Simulation summary

As measured, RbCl (Fm-3m) at ambient pressure has a volume of 35.63 Å³/atom (diffraction). We ran PET-OMAD-S (machine-learned potential) on B1 RbCl (at 2 GPa) and found that its volume is 31.8 Å³ per atom.